DFT results

In experiments on CoSi2 (Fm-3m), the work function is 4.77 eV (photoemission in ultrahigh vacuum). Within PBEsol, a (110)-oriented surface of fluorite-type CoSi2 [Fm-3m] (t_film = 5.6 Å) is found to have a work function of 4.95 eV.
A (100)-oriented surface of NiSi2Ti [Pmn21] (t_film = 7.6 Å) was studied in vdW-DF2, where its work function equals 4.26 eV.
Within PBE, a (10-10)-oriented surface of As2MoV [P-3m1] (t_film = 8.6 Å) is found to have a work function of 4.60 eV.
Within PBE, a (010)-oriented surface of HfSi4V [Amm2] (t_film = 3.6 Å) is found to have a work function of 4.53 eV.
A two-dimensional (2D) nanosheet of ClOTi [Pmmn] (1 ML) was studied in r²SCAN (remark: doubtful), where its work function equals 5.09 eV.
The (0001) surface of Ta2MoCo9 [R-3m] (18.4 Å film) was studied in r²SCAN, where its work function equals 5.03 eV.
A (11-20)-oriented surface of CrN [P-6m2] (t_film = 6.7 Å) was studied in r2SCAN+rVV10, where its work function equals 4.64 eV.
A slab model of the (11-20) surface of LaLu (~11 Å thick, outermost La replaced by Sc) was studied in r²SCAN, where its work function equals 3.25 eV.
Within PBE, a (110)-oriented surface of Ag2AuTi [P4/mmm] (t_film = 7.1 Å) is found to have a work function of 4.25 eV.
A (11-20)-oriented surface of Al2Ni [P-3m1] (t_film = 11.1 Å) was studied in LDA, where its work function equals 4.31 eV.
A (010)-oriented surface of C4Hf2MoZr [C2/m] (t_film = 8.1 Å) was studied in PBE, where its work function equals 3.41 eV.
Experimentally, CMo (phase not stated) has a work function of 3.8 eV. A (11-20)-oriented surface of WC-type CMo (t_film = 7.2 Å) was studied in PBEsol, where its work function equals 4.31 eV.
Measurements on the (110) surface of NiAl (Pm-3m) find a work function of 4.81 eV (CsCl structure (B2), (110) face, photoemission low-energy cutoff). Within PBE, the (110) surface of B2 NiAl [Pm-3m] (10.1 Å film) is found to have a work function of 4.68 eV.
The (10-10) surface of Ba4HgCdSn2 [R-3m] (3.5 Å film) was studied in PBE, where its work function equals 2.60 eV.
Within PBEsol, a (100)-oriented surface of GeMoSi [I4mm] (t_film = 8.2 Å) is found to have a work function of 4.80 eV.
A (100)-oriented surface of Ni4Pd [C2/m] (t_film = 10.8 Å) was studied in PBEsol, where its work function equals 4.94 eV.
Within r2SCAN+SOC, a (11-20)-oriented surface of AuInSn [R-3m] (t_film = 4.7 Å) is found to have a work function of 4.25 eV.
A slab model of the (001) surface of Ge4NbSi2Ta2 (thickness ≈ 13 Å, indices referred to the ordered cell) was studied in r²SCAN, where its work function equals 4.37 eV.
A (11-20)-oriented surface of AgAl [P-6m2] (t_film = 10.4 Å) was studied in PBE+D3(BJ), where its work function equals 4.06 eV.
Within PBEsol, the (001) surface of GaTa4Se8 [F-43m] (5.2 Å film) is found to have a work function of 4.68 eV.
Within revPBE+D3(BJ), a (110)-oriented surface of AgSe [F-43m] (t_film = 19.0 Å) is found to have a work function of 5.77 eV.
A slab model of the (0001) surface of Fe3Sn (~8 Å thick, outermost Sn replaced by Si) was studied in PBEsol, where its work function equals 4.68 eV.
Within r²SCAN, the (111) surface of Ru2P [Fm-3m] (6.3 Å film) is found to have a work function of 4.65 eV.
A (010)-oriented surface of O4TiW [Cmmm] (t_film = 13.7 Å) was studied in PBEsol, where its work function equals 4.83 eV.